According to PBEsol, Pb4SrSe4S (Immm) ((100) biaxial strain, ε = -3%) has a harmonic mean of the directional hole effective masses of 0.167 m_0, an energy difference ΔE with respect to the unstrained lattice of 17.19 meV per atom and a mean in-plane stress (negative in compression) of -3.358 GPa.

According to PBEsol, Cd2ZnHgTe4 (Pmm2) has a harmonic mean of the directional hole effective masses of 0.084 m_0.

At the HLE16 level, SnS2 (Fd-3m) (+1.2% shear strain between [001] and [110]) (remark: doubtful) shows a harmonic mean of the directional hole effective masses of 1.309 m_0.

According to mTASK, B7As3Sb4 (R3) has a harmonic mean of the directional hole effective masses of 0.182 m_0.

At the r2SCAN+D3(BJ) level, C8H10N14O4 (P-1) (+2% biaxial strain in the (001) plane, other dimensions held) shows a harmonic mean of the directional hole effective masses of 2.138 m_0, an energy difference ΔE with respect to the unstrained lattice of 0.784 meV per atom and a mean in-plane stress (negative in compression) of 0.602 GPa.

At the HSE06 level, PuTl2Cl6 (P-3m1) shows a harmonic mean of the directional hole effective masses of 2.367 m_0 and a largest atomic spin magnetic moment of 3.981 Bohr magnetons.

According to PBEsol, LiLuCl4 (I41/a) (+1.2% biaxial strain in the (100) plane) (remark: doubtful) has a harmonic mean of the directional hole effective masses of 2.143 m_0.

According to rev-vdW-DF2, GaAgP2Se6 (P-31c) (+1% biaxial (0001) strain at constant perpendicular cell length) (remark: doubtful) has a harmonic mean of the directional hole effective masses of 1.016 m_0.

According to r2SCAN, cubic cesium lead tribromide (-0.5% uniaxial deformation along [110]) has a harmonic mean of the directional hole effective masses of 0.177 m_0, an energy difference ΔE with respect to the unstrained lattice of 0.062 meV per atom and a σ_uniaxial (tensile > 0) of -0.081 GPa. In the lab, unstrained CsPbBr3 (Pnma) shows a hole mass of 0.24 m_e (single crystal, angle-resolved photoelectron spectroscopy).

According to LMBJ, β-tin(II) sulfide (Cmcm) ((010) biaxial strain, ε = -1%) has a harmonic mean of the directional hole effective masses of 0.157 m_0. Experimentally, unstrained SnS (orthorhombic, Pnma) has a hole mass of 0.95 m_e (density-of-states).

According to PBEsol+U, delafossite ScCuO2 (R-3m) (remark: doubtful) has a harmonic mean of the directional hole effective masses of 1.790 m_0.

At the LDA level, C5H6N4O (P21) (remark: doubtful) shows a harmonic mean of the directional hole effective masses of 7.939 m_0.

According to PBEsol, magnesium metatitanate (R32) (R32 chemical order, 12% hetero-pairs) has a harmonic mean of the directional hole effective masses of 1.609 m_0 and a relative energy taking the R-3 atomic ordering with 25% unlike-species pairs as zero of 179.5 meV per atom.

According to HISS, C10H6B2F4N4 (C2/m) (remark: doubtful) has a harmonic mean of the directional hole effective masses of 2.241 m_0.

At the LDA level, Rb2KNF6 (Fm-3m) shows a harmonic mean of the directional hole effective masses of 1.587 m_0, a G_VRH of 22.85 GPa, an E_VRH of 60.20 GPa, an elastic constant C11 of 116.9 GPa and an elastic constant C12 of 23.94 GPa.

At the mTASK level, C8H6N2S6 (P21/c) (at 0.5 GPa) shows a harmonic mean of the directional hole effective masses of 1.204 m_0.

According to PBEsol, potassium manganese chloride (Pm-3m) (at 1 GPa) has a harmonic mean of the directional hole effective masses of 0.958 m_0 and a largest atomic spin magnetic moment of 4.239 Bohr magnetons. Measurements on KMnCl3 (orthorhombic, Pnma) at ambient pressure find an ordered moment of 3.78 μB (for Mn, 1.4 K).

According to SCC-DFTB+LJ (tight binding), C22H12S2 (P21) (at 4 GPa) has a harmonic mean of the directional hole effective masses of 3.848 m_0.

According to TASK, Se (C2/c) (at 2 GPa) has a harmonic mean of the directional hole effective masses of 0.306 m_0. In the lab, Se (trigonal, P3121) at ambient pressure shows a hole mass of 1.4 m_e (density-of-states).

At the rVV10 level, CAl4F6O (R3m) shows a harmonic mean of the directional hole effective masses of 1.014 m_0.

According to rSCAN, ZnMgO2 (P3m1) (+3% uniaxial deformation along [11-20]) (remark: doubtful) has a harmonic mean of the directional hole effective masses of 0.858 m_0.

According to r2SCAN, C2H8CaN2O4Te2 (P21/c) (at 8 GPa) has a harmonic mean of the directional hole effective masses of 1.506 m_0.

At the WC level, Zn3HgMgS5 (Imm2) shows a harmonic mean of the directional hole effective masses of 0.462 m_0.

At the PBEsol level, rhombohedral BFO shows a harmonic mean of the directional hole effective masses of 2.931 m_0 and a largest atomic spin magnetic moment of 3.521 Bohr magnetons. Experiment gives it an ordered moment of 4.11 μB (rhombohedrally distorted perovskite, single crystal, for Fe).

According to EV93, C4H9N7 (P21/m) (at 6 GPa) (remark: doubtful) has a harmonic mean of the directional hole effective masses of 5.423 m_0.

At the r2SCAN level, CoCs2SeSF (Cm) (+1% uniaxial deformation along [11-20]) (remark: doubtful) shows a harmonic mean of the directional hole effective masses of 2.380 m_0.

According to WC, GeSi13 (Cm) (at 1.5 GPa) has a harmonic mean of the directional hole effective masses of 0.214 m_0.

At the PBEsol level, chalcopyrite magnesium silicon nitride ((001) biaxial strain, ε = -2.4%) shows a harmonic mean of the directional hole effective masses of 1.551 m_0, an energy difference ΔE with respect to the unstrained lattice of 6.642 meV per atom and a mean in-plane stress (negative in compression) of -4.260 GPa.

According to LDA, Sn2RbCsO3 (R-3m) (shear strain of +3.6% between the [1-100] and [0001] directions) has a harmonic mean of the directional hole effective masses of 0.163 m_0, an energy difference ΔE with respect to the unstrained lattice of 1.619 meV per atom and a shear stress τ of 0.637 GPa.

According to HSE06, SrHOF (P63mc) (remark: doubtful) has a harmonic mean of the directional hole effective masses of 7.484 m_0.

According to r2SCAN, HfTl2MgTe4 (P4/nbm) has a harmonic mean of the directional hole effective masses of 0.707 m_0 and an energy relative to the ordered I-42m structure of 4.166 meV per atom.

At the r2SCAN level, GaNiF5 (Immm) (remark: doubtful) shows a harmonic mean of the directional hole effective masses of 8.420 m_0.